First-principles data

Compound & Space group & System & Theory & Remark & Result & measured \\
\hline
YScPtPd & F$\bar{4}$3m, no. 216 & - & vdW-DF2 & - & formation energy -1.13 eV/atom & - \\
orthorhombic V$_{2}$O$_{5}$ & Pmmn, no. 59 & +4.5% uniaxial strain along [010] & r2SCAN & - & lattice constant a 3.476 Å; lattice constant b 12.04 Å; density 3.414 g/cm³; mean distance to the nearest neighbour 1.686 Å; longest distance from V to its first shell of neighbours 2.124 Å; mean transverse strain -2.573 % & V2O5 (alpha, orthorhombic layered, Pmmn): a = 11.512, b = 4.371, c = 3.564 Å (Pmnm setting, X-ray diffraction, on the paper's own axes); unstrained V2O5 (Pmmn): density = 3.4 g/cm³ (given as relative density) \\
PtMn & Pm$\bar{3}$m, no. 221 & - & r²SCAN+SOC & not the ground state & magnetic moment 2.29 μB/atom & - \\
LiCuGa$_{2}$Se$_{2}$S$_{2}$ & C2, no. 5 & +2.4% biaxial strain in the (010) plane & HSE06 & without LO-TO splitting & highest zone-center phonon 354 cm-1 & - \\
kesterite Cu$_{2}$ZnGeTe$_{4}$ & - & -1% uniaxial strain along [100] & r2SCAN & - & lowest optical phonon at the zone centre (negative if imaginary) 56.27 cm⁻¹ & - \\
CdVPd$_{2}$ & P4/mmm, no. 123 & - & WC & - & calculated band gap 0.00 eV & - \\
Na4GaCl5 & C2/m & - & HSE06 & - & calculated band gap 4.60 eV & - \\
RbLiZnO$_{2}$ & P3m1, no. 156 & - & MACE-MPA-0 (machine-learned potential) & without LO-TO splitting & highest zone-center phonon 494 cm-1 & - \\
CrMo$_{4}$ & R$\bar{3}$m, no. 166 & - & HSE06 & - & volume 14.6 Å³/atom & - \\
Ta$_{2}$NbSi$_{3}$C$_{6}$ & P3m1, no. 156 & - & r2SCAN & without LO-TO splitting & highest zone-center phonon 797 cm-1 & - \\
KInCl3 & R3 & -1% biaxial strain in the (0001) plane & r2SCAN & - & strain normal to the (0001) plane 1.883 % & - \\
TiZrGe & I4/mmm, no. 139 & on the lattice of TiVGe & r2SCAN & - & density of states within about 0.2 eV of the Fermi level 0.439 states/eV per atom; Drude plasma energy (mean over directions) 4.865 eV; Drude plasma energy (in the basal plane) 5.347 eV; Drude plasma energy (along c) 3.719 eV; resistivity times mean free path, ρλ (mean over directions) 12.38 10⁻¹⁶ Ω m²; resistivity times mean free path, ρλ (in the basal plane) 10.66 10⁻¹⁶ Ω m² & - \\
LaAg2Zn2 & Fmmm & - & LDA & - & calculated band gap 0.00 eV & - \\
YPdAs & P6$_{3}$mc, no. 186 & - & PBEsol & - & lowest optical phonon at the zone centre (negative if imaginary) 85.34 cm⁻¹ & - \\
MoAs & P-6m2 & -2% uniaxial strain along [0001] & r2SCAN & - & density of states within about 0.2 eV of the Fermi level 0.468 states/eV per atom; mean Fermi velocity 5.253 10⁵ m/s; Drude plasma energy (mean over directions) 4.892 eV; Drude plasma energy (in the basal plane) 4.670 eV; Drude plasma energy (along c) 5.310 eV; resistivity times mean free path, ρλ (mean over directions) 12.46 10⁻¹⁶ Ω m² & - \\
HfGaAl$_{2}$ & P4/mmm, no. 123 & - & PBEsol & doubtful & mean Fermi velocity 7.418 10⁵ m/s & - \\
Ca$_{4}$P$_{2}$O & I4/mmm, no. 139 & - & PBEsol & - & calculated smallest direct gap 1.378 eV & - \\
Ca$_{6}$SnS$_{8}$ & Fm$\bar{3}$m, no. 225 & - & MS-B86bl & - & calculated band gap 1.66 eV & - \\
LuSi & Cmcm & on the lattice of HfSi & MS-B86bl & doubtful & mean Fermi velocity 4.323 10⁵ m/s & - \\
Sc$_{2}$ZrIn & Pmmm, no. 47 & - & PBEsol & - & lowest optical phonon at the zone centre (negative if imaginary) 96.45 cm⁻¹ & - \\
PtCo$_{2}$ & Cmcm, no. 63 & - & HSE03 & - & magnetic moment 1.57 μB/atom & - \\
TiMo2Ga & P4/mmm & - & r²SCAN+SOC & - & formation energy -0.20 eV/atom & - \\
TiRu$_{2}$Al$_{3}$ & P4/mmm, no. 123 & - & vdW-DF-cx & - & volume 14.2 Å³/atom & - \\
CsGaTe$_{2}$ & C2, no. 5 & - & PBEsol & - & lowest optical phonon at the zone centre (negative if imaginary) 20.69 cm⁻¹; mean electronic relative permittivity 4.864; long-wavelength refractive index (mean over directions) 2.205 & - \\